DFT results

| crystal | symmetry | case | observed | functional | result |
|---|---|---|---|---|---|
| rhombohedral Li2Br3 | R-3c | at 6 GPa | - | PBEsol | cell length a 6.424 Å; c-axis lattice parameter 15.93 Å; density ρ 4.439 g/cm^3; mean distance to the closest neighbouring atom 2.464 Å; minimum first-shell distance around Br 2.464 Å; d_max from Br to its first coordination shell 2.578 Å |
| h-TiAl2 | - | +1.5% uniaxial strain along [001] | TiAl2 (Cmmm): a = 3.959, b = 12.094, c = 4.032 Å (diffraction, on the paper's own axes); unstrained TiAl2 (I41/amd): density 3.512 g/cm³ (X-ray density) | PBE | cell length a 3.918 Å; lattice parameter b 12.11 Å; c-axis lattice parameter 4.066 Å; density ρ 3.505 g/cm^3; mean distance to the closest neighbouring atom 2.729 Å; minimum first-shell distance around Ti 2.725 Å |
| β-Ag3VO4 | - | at 4 GPa | - | PBE | cell length a 4.958 Å; c-axis lattice parameter 9.752 Å; density ρ 6.077 g/cm^3; mean distance to the closest neighbouring atom 1.947 Å; average of the 4 shortest interatomic distances from the Ag site 2.299 Å |
| Hf4NbN5 | I4/mmm | - | - | PBE | cell length a 3.186 Å; c-axis lattice parameter 22.65 Å; density ρ 12.66 g/cm^3; mean distance to the closest neighbouring atom 2.236 Å; minimum first-shell distance around N 2.194 Å; d_max from N to its first coordination shell 2.289 Å |
| Hg2NiF6 | P42/mnm | - | - | PBE+U | cell length a 5.132 Å; c-axis lattice parameter 10.49 Å |
| Ag3Cd | Pnnm | +1% biaxial strain in the (100) plane | - | PBEsol | cell length a 4.932 Å; lattice parameter b 9.560 Å; c-axis lattice parameter 2.972 Å; density ρ 10.33 g/cm^3; mean distance to the closest neighbouring atom 2.879 Å; minimum first-shell distance around Ag 2.879 Å |
| In2PAs | Pmm2 | +4.5% biaxial strain in the (001) plane | - | PBEsol | cell length a 4.425 Å; lattice parameter b 4.425 Å; c-axis lattice parameter 16.98 Å; density ρ 5.027 g/cm^3; mean distance to the closest neighbouring atom 2.617 Å; minimum first-shell distance around P 2.596 Å |
| monoclinic Si3Ge3N8 | Pm | - | - | PBEsol | cell length a 7.844 Å; lattice parameter b 3.006 Å; c-axis lattice parameter 7.872 Å; density ρ 4.264 g/cm^3; mean distance to the closest neighbouring atom 1.769 Å; β (conventional cell) 119.6 ° |